First-principles data

formula; symmetry; system; functional; remark; result; expt.
ruthenium oxide; P42/mnm, no. 136; at 4.5 GPa; r²SCAN; -; volume 10.3 Å³ per atom; RuO2 (P42/mnm) at ambient pressure: volume 10.46 Å³/atom (diffraction)
thallium monotelluride; I4/mcm, no. 140; -1% biaxial strain in the (100) plane; PBE; doubtful; "density of states within about 0.4 eV of the Fermi level 0.234 states/eV per atom; energy relative to the unstrained cell 0.944 meV/atom"; -
Co2 Hf1; Fd-3m, no. 227; on the lattice of TiCo2; PBEsol; -; "mean distance to the nearest neighbour 2.447 Å; mean distance from the Hf site to its 16 nearest neighbours 2.743 Å"; -
Li3 Nb1 Ni4 O8; C2/m, no. 12; -; PBE+U; -; net magnetic moment 0.00 μB per atom; -
Sr2CrReO6; Fm-3m; -; PBEsol; doubtful; net magnetic moment 0.10 μB per atom; Sr2CrReO6 (Fm-3m): saturation moment per atom 0.129 μB (film, magnetometry)
Br2 Co1 O2 Ti1; -; nanosheet; HSE06; -; net magnetic moment 0.50 μB per atom; -
IrNi2Cu2; R-3m; -; PET-OMat-S (machine-learned potential); -; lowest optical phonon at the zone centre (negative if imaginary) 70.69 cm⁻¹; -
Ni1 Si1 Ta4; P4/mcc, no. 124; -; PBE; -; "lattice constant a 6.240 Å; lattice constant c 4.932 Å"; -
Ge1 Ni1 Pd1 Si1; Pmn21, no. 31; -; PBEsol; -; longest distance from Ni to its first shell of neighbours 2.927 Å; -
ordered Hf0.5Zr0.5O2; P-4m2, no. 115; +0.8% biaxial strain in the (110) plane; PET-OMAD-S (machine-learned potential); -; volume 11.1 Å³ per atom; -
KSn2AsBr2; P-6m2; +3.6% shear strain between [0001] and [11-20]; PBEsol; -; "mean distance to the nearest neighbour 3.032 Å; shortest distance from Sn to its first shell of neighbours 2.924 Å; longest distance from Sn to its first shell of neighbours 3.352 Å"; -
rock-salt hafnium mononitride; Fm-3m, no. 225; -; PBE; -; "lattice constant a 4.535 Å; density 13.71 g/cm³; mean distance to the nearest neighbour 2.267 Å; shortest distance from N to its first shell of neighbours 2.267 Å; longest distance from N to its first shell of neighbours 2.267 Å"; a = 4.525 Å (rock-salt), density 13.94 g/cm³ (cubic, theoretical density)
Co1 Ni1 Pt1 Si6; I4mm, no. 107; -; MACE-MPA-0 (machine-learned potential); -; lowest optical phonon at the zone centre (negative if imaginary) 58.57 cm⁻¹; -
As2S3; C2/m; -; r²SCAN+D3(BJ); -; mean distance from the S site to its first shell of neighbours 2.615 Å; -
Na4AuBiS4; C2/m; -; PBEsol; -; density of states within about 0.2 eV of the Fermi level 0.410 states/eV per atom; -
nickel monoxide; P42/mmc, no. 131; -; LDA; -; lowest optical phonon at the zone centre (negative if imaginary) 219.0 cm⁻¹; -
ordered Ba0.75Ca0.25MnO3; R32, no. 155; -; PBE+U; -; net magnetic moment 0.60 μB per atom; -
C5 Nb2 Si3; R3m, no. 160; at 2 GPa; PBEsol; -; density of states within about 0.2 eV of the Fermi level 0.245 states/eV per atom; -
Ti3TaNb4Ru8; P4mm; +0.5% biaxial strain in the (100) plane; PBE; -; "density of states within about 0.4 eV of the Fermi level 0.788 states/eV per atom; mean in-plane stress, positive in tension 1.963 GPa"; -
cubic sodium thioantimonate; -; +2% uniaxial strain along [111]; GW (G₀W₀@PBE); -; theoretical band gap 3.35 eV; -
ordered SnS1.5Se0.5; P3m1, no. 156; -2.4% biaxial strain in the (0001) plane; HSE06@PBE; -; theoretical smallest direct gap 1.724 eV; -
ScTi6V; P-6m2; -; PBEsol; -; density of states within about 0.2 eV of the Fermi level 1.124 states/eV per atom; -
ordered SnS0.5Se1.5; -; nanosheet; PBEsol; -; "mean distance to the nearest neighbour 2.647 Å; height between the outermost atoms 3.208 Å; lattice constant a 3.766 Å; lattice constant b 6.515 Å; mean distance from the Sn site to its 6 nearest neighbours 2.675 Å"; -
TaNi2; I4/mmm; -; PBE; -; "lattice constant a 3.176 Å; lattice constant c 7.891 Å; density 12.45 g/cm³; mean distance to the nearest neighbour 2.600 Å; shortest distance from Ta to its first shell of neighbours 2.600 Å; longest distance from Ta to its first shell of neighbours 2.635 Å"; a = 3.154, c = 7.905 Å (diffraction)
Ba1 O6 Pb1 Zr2; Pmm2, no. 25; at 2.5 GPa; PBE; -; volume 14.8 Å³ per atom; -
Al1 In1 Mg1 O4; R3m, no. 160; -; PBE+D4; -; mean electron effective mass 0.31 electron masses; -
SnSSe; P63mc; +0.75% biaxial strain in the (0001) plane; PBE+D3(BJ); -; volume 24.4 Å³ per atom; -
As1 Ga1 In2 Sb2; Imm2, no. 44; +1.2% biaxial strain in the (010) plane; PET-OMat-S (machine-learned potential); -; volume 32.5 Å³ per atom; -
ordered Hf0.5Zr0.25Ti0.25O2; C222, no. 21; +3.6% biaxial strain in the (001) plane, other dimensions held; PBE; -; theoretical band gap 2.74 eV; -
Mg1 Ni2 O3; P-3m1, no. 164; -3% biaxial strain in the (0001) plane; WC; -; volume 8.9 Å³ per atom; -
Mg2SSe; P-4m2; -; PET-OMAD-S+D3(BJ) (machine-learned potential); -; formation energy -1.33 eV per atom; -
niobium phosphide; I41md, no. 109; -3% biaxial strain in the (001) plane; MACE-MPA-0 (machine-learned potential); without LO-TO splitting; highest zone-center phonon frequency 314 cm⁻¹; unstrained NbP (non-centrosymmetric body-centred tetragonal (NbAs type), I41md): highest zone-centre phonon 389.2 cm⁻¹ (single crystal, 300 K, polarized micro-Raman)